Calculated properties

At the HSE06 level, ZrHfY2N2O4 in C2, No. 5 (on the lattice of La2HfZrN2O4) shows a theoretical smallest direct gap of 3.878 eV.
According to r2SCAN+D3(BJ)-ATM, Rb3CsH4Se4 in P1, No. 1 (-2% uniaxial strain along [100]) has a theoretical smallest direct gap of 3.149 eV.
At the WC level, Mg2PN3 in Cmc21 shows a theoretical smallest direct gap of 4.361 eV.
At the DD-PBE0 level, LuHBrI in P63mc, No. 186 shows a theoretical smallest direct gap of 4.809 eV.
According to GLLB-SC, MgCd3Hg2S6 in P3m1 (-0.8% uniaxial strain along [11-20]) has a theoretical smallest direct gap of 1.278 eV.
At the HSE06 level, LiRbTeI6 in P312, No. 149 shows a theoretical smallest direct gap of 2.746 eV and a hole mass (harmonic mean over directions) of 6.426 m_e.
As measured, unstrained In2S3 (β, I41/amd) has a smallest direct gap of 2.03 eV (300 K, optical). According to LDA (VWN), corundum-type In2S3 (+1% biaxial strain in the (10-10) plane) has a theoretical smallest direct gap of 0.355 eV.
In experiments on unstrained InN (zincblende, F-43m), the band gap is 0.61 eV (direct). At the HSE06 level, cubic InN (-2.4% uniaxial strain along [111]) shows a theoretical smallest direct gap of 0.437 eV.
At the OFR2 level, Cd2HgZn3S6 in P3m1 (-2% biaxial strain in the (10-10) plane) shows a theoretical smallest direct gap of 0.925 eV.
At the HISS+SOC level, Sr4HfPbO8 in P2/m (+4.5% shear strain between [001] and [010]) shows a theoretical smallest direct gap of 4.330 eV, an energy relative to the unstrained cell of 6.639 meV/atom and a shear stress of 3.154 GPa.
In experiments on VLuO4 (I41/amd), the band gap is 3.87 eV (luminescence excitation spectra). According to HSE03, scheelite-type VLuO4 in I41/a, No. 88 has a theoretical smallest direct gap of 3.843 eV.
At the HISS+SOC level, Ge2Bi2S2Te3 in R3m, No. 160 (remark: doubtful: the gap is so narrow that the bands may be crossed or inverted) shows a theoretical smallest direct gap of 0.142 eV.